Computed values

r2SCAN+SOC run on tetragonal Ta₂Co (space group I4/mcm), biaxially strained by -2% in the (001) plane finished: average volume per atom = 14.9 Å³ per atom [measured: unstrained Ta2Co (I4/mcm): volume = 15.49 Å³/atom (diffraction)]
AM05 run on trigonal ordered Hg₀.₅Zn₀.₅S₀.₅Se₀.₅ (space group P3m1) finished: average volume per atom = 24.0 Å³ per atom
r2SCAN run on orthorhombic CaSi₃Ge (space group Fmm2) (remark: doubtful: it relaxed to a cell whose proportions differ from the given one's by over 8%) finished: average volume per atom = 19.2 Å³ per atom
HSE06 run on kesterite Cu₂ZnSnSe₄, biaxially strained by -0.5% in the (100) plane finished: average volume per atom = 23.4 Å³ per atom [measured: unstrained Cu2ZnSnSe4 (I-42m): volume = 22.93 Å³/atom (diffraction)]
r2SCAN run on AlB2N2P (space group I-4m2), -3% uniaxial strain along [110] finished: average volume per atom = 9.2 Å³ per atom
PET-OMat-S (machine-learned potential) run on tetragonal Ca₂Ni₃P₄ (space group P-4m2) finished: average volume per atom = 15.5 Å³ per atom
LDA run on trigonal MgCd₅S₂Te₄ (space group P3m1), pressure: 3 GPa finished: average volume per atom = 27.8 Å³ per atom
vdW-DF run on tetragonal NiAlCu₂ (space group I-4m2) finished: average volume per atom = 12.8 Å³ per atom
rVV10 run on trigonal Zr₂SnPtS₈ (space group P3m1) finished: average volume per atom = 22.2 Å³ per atom
rev-vdW-DF2 run on tetragonal CaC₂ (space group P4₂/mnm) finished: average volume per atom = 17.0 Å³ per atom [measured: CaC2 (P-1): volume = 16.32 Å³/atom (diffraction)]
LDA run on tetragonal HfZr₂Cu (space group P4/mmm), biaxially strained by +1.6% in the (001) plane finished: average volume per atom = 18.9 Å³ per atom
HSE06 run on tetragonal ordered Hf₀.₅Zr₀.₅RuSn (space group P-4m2) finished: average volume per atom = 21.0 Å³ per atom
r2SCAN run on CdLiVO4 (space group Cmcm), at 5 GPa finished: average volume per atom = 11.7 Å³ per atom
HSE06 run on monoclinic ordered GaAs₀.₅Sb₀.₅ (space group Cm) finished: average volume per atom = 25.8 Å³ per atom
LDA run on cubic ZrIrP (space group F-43m) finished: average volume per atom = 17.4 Å³ per atom
BEEF-vdW run on orthorhombic ordered Mg₀.₇₅Zn₀.₂₅O (space group Imm2), pressure: 8 GPa finished: average volume per atom = 10.9 Å³ per atom
PBEsol run on trigonal CsCaSbBr₆ (space group P312) finished: average volume per atom = 41.2 Å³ per atom
PBEsol run on tetragonal MgZrZn (space group P4/nmm) finished: average volume per atom = 19.1 Å³ per atom
HSE06 run on orthorhombic AgPt₃Cu₂Al₂ (space group Fmmm) finished: average volume per atom = 14.1 Å³ per atom
HSE06 run on inverse Heusler Fe₂CoSi (space group F-43m), biaxially strained by +0.75% in the (001) plane finished: average volume per atom = 11.2 Å³ per atom
PET-OMat-S (machine-learned potential) run on rutile MoO2 (space group P42/mnm) finished: average volume per atom = 12.0 Å³ per atom [measured: volume = 11.02 Å³/atom (diffraction)]
mBEEF run on MgRhCuGa (space group Pmmm) finished: average volume per atom = 13.7 Å³ per atom
PET-OMAD-S (machine-learned potential) run on monoclinic NbV₂In₃ (space group C2/m) finished: average volume per atom = 17.5 Å³ per atom
HSE06 run on hexagonal Ca₃As₂P (space group P-62m), under uniaxial strain of -0.75% in the [0001] direction finished: average volume per atom = 25.5 Å³ per atom
PBEsol run on tetragonal LaYAgAl (space group P4mm) finished: average volume per atom = 24.6 Å³ per atom
PBEsol run on tetragonal MgSnN₂ (space group I-42d) finished: average volume per atom = 14.0 Å³ per atom
MACE-MPA-0+D3(BJ) (machine-learned potential) run on Sn2S3Te (space group P-3m1) finished: average volume per atom = 24.3 Å³ per atom
SevenNet-0+D3(BJ) (machine-learned potential) run on In2Al3N5 (space group R3m), -1% biaxial strain in the (0001) plane finished: average volume per atom = 12.3 Å³ per atom
BEEF-vdW run on alpha-AgGaO₂, under uniaxial strain of +3% in the [1-100] direction finished: average volume per atom = 12.9 Å³ per atom [measured: unstrained AgGaO2 (Pna21): volume = 13.59 Å³/atom (293 K, diffraction)]
r2SCAN+D3(BJ)-ATM run on monoclinic BaBi₂O₄ (space group C2/m) finished: average volume per atom = 19.3 Å³ per atom
AM05 run on monoclinic MoTiSiGe₃ (space group C2), biaxially strained by -2.25% in the (010) plane finished: average volume per atom = 14.3 Å³ per atom
r2SCAN+D3(BJ) run on triclinic I₈BrCl₃ (space group P1), biaxially strained by -0.75% in the (100) plane finished: average volume per atom = 40.1 Å³ per atom